| compound | space group | case | functional | result | experimental value |
|---|---|---|---|---|---|
| PbHgTe2 | R-3m | at 1 GPa | r2SCAN meta-GGA | a-axis length 4.451 Å; unit cell dimension c 21.53 Å; ρ 8.942 g cm⁻³; average nearest-neighbor distance 3.105 Å; shortest Hg–neighbor distance in the first coordination shell 3.074 Å; distance from mercury to the furthest atom in its first coordination sphere 3.074 Å | - |
| hexagonal Co₉Fe | P6̄m2, #187 | at 3 GPa | DFT (PBE) | a-axis length 2.478 Å; unit cell dimension c 20.20 Å; ρ 9.067 g cm⁻³; average nearest-neighbor distance 2.460 Å; shortest Co–neighbor distance in the first coordination shell 2.454 Å; distance from cobalt to the furthest atom in its first coordination sphere 2.534 Å | - |
| tetragonal Al₂NiRu | P4/mmm, #123 | (001) plane strained biaxially by +0.8% | DFT (PBE) | a-axis length 3.026 Å; unit cell dimension c 5.693 Å; ρ 6.808 g cm⁻³; average nearest-neighbor distance 2.568 Å; shortest Al–neighbor distance in the first coordination shell 2.567 Å; distance from aluminum to the furthest atom in its first coordination sphere 3.026 Å | - |
| cubic perovskite NbBaO₃ | Pm3̄m, #221 | - | DFT (PBE) | a-axis length 4.121 Å; ρ 6.602 g cm⁻³; average nearest-neighbor distance 2.231 Å | a = 4.039 Å (diffraction) |
| BaY2Ta2O9 | I4/mmm | at 4 GPa | r2SCAN meta-GGA | a-axis length 3.932 Å; unit cell dimension c 24.02 Å; ρ 7.343 g cm⁻³; average nearest-neighbor distance 2.078 Å; average of the 12 shortest interatomic distances from the Ba site 2.803 Å | - |
| Fe7Co | P2/m | -0.8% biaxial strain in the (100) plane | DFT (PBE) | a-axis length 2.477 Å; lattice constant b 3.980 Å; unit cell dimension c 9.252 Å; ρ 8.219 g cm⁻³; average nearest-neighbor distance 2.440 Å; shortest Co–neighbor distance in the first coordination shell 2.438 Å | - |
| β-NaFeO2-type MgSiN₂ | - | - | DFT (PBE) | a-axis length 5.309 Å; lattice constant b 6.495 Å; unit cell dimension c 5.027 Å; ρ 3.081 g cm⁻³; average nearest-neighbor distance 1.836 Å; shortest Mg–neighbor distance in the first coordination shell 2.081 Å | a = 5.282, b = 6.459, c = 4.986 Å (293 K, powder XRD, on the paper's own axes), density = 3140 kg/m³ (ceramic, 300 K) |
| orthorhombic ordered In₀.₂₅Ga₀.₇₅As₀.₅Sb₀.₅ | Amm2, #38 | - | r2SCAN meta-GGA | a-axis length 4.241 Å; lattice constant b 8.530 Å; unit cell dimension c 12.06 Å; ρ 5.463 g cm⁻³; average nearest-neighbor distance 2.560 Å; shortest Sb–neighbor distance in the first coordination shell 2.601 Å | - |
| orthorhombic RbK₃SeTe₄ | Imm2, #44 | - | DFT (PBE) | a-axis length 10.30 Å; lattice constant b 10.37 Å; unit cell dimension c 14.63 Å; ρ 3.367 g cm⁻³; average nearest-neighbor distance 3.084 Å; shortest Rb–neighbor distance in the first coordination shell 3.535 Å | - |
| monoclinic Ge₂Sb₂SeSTe₃ | Cm, #8 | at 2 GPa | r2SCAN meta-GGA | a-axis length 13.09 Å; lattice constant b 5.790 Å; unit cell dimension c 9.304 Å; ρ 5.808 g cm⁻³; average nearest-neighbor distance 2.676 Å; shortest S–neighbor distance in the first coordination shell 2.545 Å | - |
| cubic Cu₄OS | P4̄3m, #215 | - | DFT (PBEsol) | a-axis length 4.533 Å; ρ 5.387 g cm⁻³; average nearest-neighbor distance 1.876 Å | - |
| trigonal Nb₃ZrC₂N₂ | P3m1, #156 | - | r2SCAN meta-GGA | a-axis length 3.084 Å; unit cell dimension c 10.95 Å; ρ 7.766 g cm⁻³; average nearest-neighbor distance 2.226 Å | - |
| orthorhombic Zn₂MnNaF₇ | Imma, #74 | - | PBE+U | a-axis length 7.246 Å; lattice constant b 7.392 Å; unit cell dimension c 10.47 Å | - |
| rhombohedral Bi₂Te₃ | R3̄m, #166 | - | PBE+D3(BJ) | a-axis length 4.386 Å; unit cell dimension c 30.27 Å; ρ 7.910 g cm⁻³; average nearest-neighbor distance 3.104 Å | a = 4.383, c = 30.487 Å (293 K, maximum-melting composition, slightly Bi-rich), density = 7.815 g/cm³ (tellurobismuthite) |
| trigonal CdGd₆Si₂Te₁₄ | P3, #143 | - | PBE+U | a-axis length 11.24 Å; unit cell dimension c 6.521 Å | - |
| tetragonal ZnCuCl₄ | P4̄m2, #115 | (001) plane strained biaxially by -0.75% | PBE+D3(BJ) | a-axis length 3.612 Å; unit cell dimension c 10.69 Å; ρ 3.223 g cm⁻³; average nearest-neighbor distance 2.263 Å; shortest Cu–neighbor distance in the first coordination shell 2.244 Å; distance from copper to the furthest atom in its first coordination sphere 2.244 Å | - |